DFT results

compound & symmetry & theory & remark & volume [Å³ per atom] & measured \\
\hline
barium oxide Ba$_2$O & No. 129 & DFT-HSE06 & - & 41.8 & - \\
Hf$_2$TiAl intermetallic & No. 225 & DFT (LDA) & doubtful & 18.0 & - \\
yttrium niobium oxide YNbO$_4$ & No. 13 & DFT-PBEsol & - & 12.0 & YNbO4 (C2/c): volume 12.36 Å³/atom (diffraction) \\
iridium ruthenium germanide IrRuGe$_4$ & No. 123 & DFT-PBEsol & - & 17.0 & - \\
BaIr2Sn2 & I4/mmm & r²SCAN+rVV10 & - & 23.6 & - \\
ordered SrCuSi$_{0.5}$Ge$_{0.5}$ & No. 187 & mBEEF & - & 23.2 & - \\
tantalum niobium carbide TaNbC & No. 2 & vdW-DF2 & - & 14.8 & - \\
ZrNbMo intermetallic & No. 156 & WC & - & 18.0 & - \\